DFT results

According to PBEsol0, CuAlW$_2$O$_8$ (P-3m1, no. 164) has a computed band gap of 4.58 eV.
At the GGA-PBEsol level, PdAu$_5$Ag$_4$ (Cmmm, no. 65) shows a lowest optical phonon at the zone centre (negative if imaginary) of 55.22 cm⁻¹.
According to LDA, Li3SeH (Pm-3m) (+1% biaxial strain in the (111) plane) has an energy relative to the unstrained cell of 0.771 meV/atom and a mean in-plane stress, positive in tension of 1.124 GPa.
According to TASK, Mg$_4$CdBeS$_6$ (P2/m, no. 10) has a computed band gap of 3.24 eV.
According to rev-vdW-DF2+SOC, MnCl$_3$ (R-3, no. 148) has a net moment of 1.00 μB per atom.
According to HSE, RbNaSc$_2$S$_4$ (P-6m2, no. 187) has a computed band gap of 2.78 eV.
According to r²SCAN, Co$_2$Pd$_4$Ni$_3$ (C2/m, no. 12) has a density of states within about 0.2 eV of the Fermi level of 0.854 states/eV per atom, a spin polarisation near the Fermi level of -70.67 % and a largest spin moment on one atom of 2.103 μB.
According to SOGGA11, TaRu$_4$ (I4/m, no. 87) has an energy of formation of -0.10 eV per atom.
According to MVS, VCu$_3$ (Pm-3m, no. 221) (lattice fixed to that of VIr$_3$) has a net moment of 0.81 μB per atom.
At the GGA-PBEsol level, HgMg$_4$S$_3$Se$_2$ (Imm2, no. 44) shows a mean electron mass of 0.21 electron masses.
At the GGA-PBEsol level, ZrGaNi$_6$ (P4/mmm, no. 123) shows a bulk modulus of 198 GPa.
At the r²SCAN level, Be2IrZnO6 (R-3) shows a largest spin moment on one atom of 1.512 μB.
According to SevenNet-l3i5 (machine-learned potential), Ru4NiAl5 (C2/m) has a bulk modulus of 211 GPa.
At the AM05 level, Cd$_5$HgSSe$_5$ (P3m1, no. 156) (remark: doubtful: it includes the strain energy of another functional's geometry) shows an energy of formation of -0.50 eV per atom.
According to MACE-MPA-0 (machine-learned potential), Pt$_5$Co$_2$Sn (I4/mmm, no. 139) (remark: without LO-TO splitting) has a top optical phonon of 217 cm⁻¹.
According to GGA-PBEsol, CaMgTeSO$_8$ (P3m1, no. 156) has a volume of 14.0 Å³ per atom.
Measurements on Fe2P (P-62m) find an ordered moment of 2.2 μB (for Fe, the largest, at the site with five P neighbours, by neutron diffraction). At the AM05 level, Fe2P (I4/mcm) shows a density of states within about 0.4 eV of the Fermi level of 0.777 states/eV per atom, a spin polarisation near the Fermi level of -29.53 % and a largest spin moment on one atom of 1.452 μB.
According to HSE, Cd$_3$S$_2$Te (P-3m1, no. 164) has a density of states within about 0.4 eV of the Fermi level of 0.103 states/eV per atom.
At the GGA-PBEsol level, Sr$_3$Au$_2$Fe$_2$O$_5$Se$_2$ (I4/mmm, no. 139) shows a density of states within about 0.4 eV of the Fermi level of 0.312 states/eV per atom, a spin polarisation near the Fermi level of -27.26 % and a largest spin moment on one atom of 2.945 μB.
At the GGA-PBEsol level, Au$_3$AsSe$_4$ (P-43m, no. 215) shows a volume of 25.4 Å³ per atom.
According to HSE, Sr$_2$NH (Fd-3m, no. 227) has an energy of formation of -0.63 eV per atom.
According to HSE, InAl$_4$N$_2$P$_3$ (R3m, no. 160) has a computed band gap of 0.62 eV.
According to HSE06+BSE, YOBr (P4/nmm, no. 129) has a binding energy of the lowest direct exciton of 0.467 eV and a refractive index at 589 nm with excitons of 2.061.
According to GGA-PBEsol, TiPt$_8$ (I4/mmm, no. 139) has a computed band gap of 0.00 eV.